Computed values

Calculations on cubic tin telluride with PBEsol yield a volume per atom of 31.1 Å³ per atom. When SnTe (Fm-3m) is measured, the volume is 31.55 Å³/atom (diffraction).